DFT results

CsF₄Ti (P4/mmm)
functional: PBEsol
cell volume per atom: 17.3 A^3/atom
lab value: CsF4Ti (P4/nmm): volume = 16.91 Å³/atom (diffraction)

Au₂CuSn (P6₃/mmc)
functional: r²SCAN
ΔE_f: 0.01 eV per atom

TlBa2MnO5 (Ima2)
functional: r2SCAN+U
calculated band-gap energy: 1.07 eV

CsFeS₃Sn (Fmm2)
functional: r2SCAN+rVV10
maximum atomic magnetic moment μ_max: 3.30 μB
magnetization: 0.00 T
energy change from FM to the most stable non-FM ordering: -398 meV per magnetic atom

Cs₂P₂Si (Ibam)
functional: DD-RSH-CAM with spin-orbit coupling
calculated energy by which the lowest direct gap exceeds the band gap with the DD-RSH-CAM functional: 0.37 eV

TiO₂ (titanium(IV) oxide) (Fd-3m)
functional: r²SCAN
mass per unit volume: 3.63 g/cc
atomisation energy per atom: 6.58 eV per atom
lab value: TiO2 (rutile, P42/mnm): cohesive energy = 6.5805 eV per atom (0 K); TiO2 (tetragonal): density = 4.26 g/cm³ (colourless tetragonal form)

Fe(OH)2 (P-3m1)
functional: PBE
mass per unit volume: 3.46 g/cc
E_hull (compound itself excluded from the hull): 180 meV atom⁻¹
atomisation energy per atom: 4.03 eV per atom
lab value: density = 3.4 g/cm³ (hexagonal, 298 K), cohesive energy = 1918.9 kJ/mol, or 3.9776 eV per atom (298.15 K, atomisation enthalpy at 298 K)

GdPt2 (Fd-3m)
functional: PBE
bulk modulus B: 158 GPa

BeC₂Li₂O₆ (R3)
functional: r²SCAN
mass per unit volume: 2.22 g/cc
atomisation energy per atom: 5.48 eV per atom

OsSSb (P2₁/c)
functional: vdW-DF3-opt2
net spin moment: 0.00 Bohr magnetons per atom

OsPTi (P-62m)
functional: PBEsol
ΔE_f: -0.91 eV per atom

PbS₃Sn (C2/m)
functional: G₀W₀@r2SCAN (with r2SCAN's spin-orbit coupling added)
calculated smallest direct gap from G0W0 with spin-orbit coupling: 1.76 eV
calculated ΔE_g (direct minus fundamental, SOC-corrected G0W0): 0.04 eV

IrKTe₂ (R-3m)
functional: r²SCAN
cell volume per atom: 28.2 A^3/atom

Sn₃Zr₅ (P6₃/mcm)
functional: r²SCAN
cell volume per atom: 22.8 A^3/atom

Ge₂ScY₂ (Pnma)
functional: r²SCAN
cell volume per atom: 24.4 A^3/atom

F₄MoTl (P4/mmm)
functional: r2SCAN+U
net spin moment: 0.00 Bohr magnetons per atom

Ge₂Li₃N₉Si₄ (P1)
functional: r²SCAN
ΔE_f: -1.02 eV per atom

monoclinic CaO₆Sr₂W
functional: HSE06
calculated direct gap E_g^dir: 4.75 eV
mass per unit volume: 5.94 g/cc
E_hull (compound itself excluded from the hull): -36 meV atom⁻¹
lab value: band gap = 3.51 eV (double perovskite, powder, optical gap quoted from earlier work)

B₂H₇K (Imm2)
functional: r²SCAN
mass per unit volume: 0.95 g/cc
E_hull (compound itself excluded from the hull): 50 meV atom⁻¹
atomisation energy per atom: 3.23 eV per atom

CrNa₂O₆Os (R-3)
functional: r²SCAN
ΔE_f: -1.72 eV per atom

Rb₃S₄Ta (Pnma)
functional: HSE06
calculated band-gap energy: 3.85 eV

AlAs₂Cs₂Na (Ibam)
functional: PBE
net spin moment: 0.00 Bohr magnetons per atom

LuMn₆Sn₆ (P6/mmm)
functional: r²SCAN
maximum atomic magnetic moment μ_max: 3.61 μB
magnetization: 0.00 T
magnitude of the spin polarisation P at the Fermi energy: 0.0 %
energy change from FM to the most stable non-FM ordering: -8 meV per magnetic atom
lab value: ordered moment = 2.15 μB (for Mn, 2 K, neutron diffraction)

F₇KW (R3m)
functional: PBE
cell volume per atom: 20.6 A^3/atom